First-principles data

Sr2MgReO6 in C2/m was studied in DFT-r2SCAN, where its magnetic moment equals 0.1 μB/atom.
ordered Cd0.5Zn0.5Se in P-4m2 was studied in DFT-HSE06, where its computed band gap equals 1.8 eV. In experiments on Cd0.5Zn0.5Se (alloy, F-43m), the band gap is 2.1 eV (experimental value quoted from Adachi's 2009 compilation).
HfGeO4 in I41/amd was studied in DFT-r2SCAN (remark: with a line 66% as strong at 276 cm⁻¹), where its strongest Raman line between 120 and 400 cm⁻¹ equals 395 cm⁻¹.
Within r²SCAN+U, SrAg2MnV2O8 in C2/c is found to have a density of 5.18 g/cm³ and an energy above competing phases of 23 meV/atom.
Within r²SCAN+rVV10, Ag2GaBSe4 in I-4 is found to have a density of 5.88 g/cm³, an energy above competing phases of 24 meV/atom and a cohesive energy of 3.63 eV/atom.
SrSnS3 in Pnma was studied in derived from AMSET without the carriers' screening of phonons (r²SCAN's bands fitted to HSE06's, with spin-orbit coupling), and from the phonons' Boltzmann equation (r²SCAN+rVV10), where its peak figure of merit with holes at 900 K for the lattice scaled from 300 K equals 0.49.
Within DFT-r2SCAN, a (011) slab of Zr3FeN in Cmcm is found to have a work function of 3.7 eV.
Within HSEsol, of the electrons alone, at long wavelengths, ordered MgTe0.8Se0.2 in I-4m2 is found to have a birefringence of 0.004 and a refractive index of 2.215.
A (0001) slab of Na2Sr2Ag15 in R-3m was studied in DFT-PBEsol, where its surface energy equals 0.8 J/m2.
Within DFT-r2SCAN, Li5ReO5 in C2/m is found to have a bulk modulus of 112 GPa.
AgZn2InS4 in I-4 was studied in MPB, on r²SCAN with the gap of HSE06, where its least pitch of two waveguides at 1550 nm equals 1755 nm.
Within DFT-r2SCAN, Mg7Ga4 in P-6m2 is found to have a density of 3.39 g/cm³, an energy above competing phases of 12 meV/atom, a cohesive energy of 2.27 eV/atom and a states at Fermi level of 0.28 per eV per atom.
Hf3SiN in Cmcm was studied in Ziman's formula (on r²SCAN's electron-phonon coupling, with PBEsol's spin-orbit correction), where its rise of the phonon-limited resistivity with temperature at 300 K in r2SCAN, with any correction for spin-orbit coupling equals 0.397 % per K.
CaRu2IrB2 in Cmmm was studied in DFT-r2SCAN, where its shear modulus equals 115 GPa and its Young's modulus equals 295 GPa.
Sc4Bi3Se in Cmmm was studied in DFT-r2SCAN, where its mean ε2 of the transitions between bands from 800 to 2500 nm equals 10.8, its mean absorption of a small sphere in water from 700 to 1350 nm equals 5.6 μm² per μm³ and its mean absorption of a small sphere in water from 400 to 700 nm equals 12.8 μm² per μm³.
Within Boltzmann equation in r²SCAN, Na2GeO3 in Cmc21 is found to have a share of the lattice thermal conductivity that is tunnelling between modes at 300 K by the Boltzmann equation in r2SCAN of 7.77 %, a ratio of the best direction's lattice thermal conductivity to the worst's at 300 K by the Boltzmann equation in r2SCAN of 1.44, a lattice thermal conductivity in its worst direction at 300 K by the Boltzmann equation in r2SCAN of 4.30 W/(m K), a mean width of the phonons, as a share of their frequency, at 300 K by the Boltzmann equation in r2SCAN of 2.72 % and a mean lattice thermal conductivity at 300 K by the Boltzmann equation in r2SCAN of 4.99 W/(m K).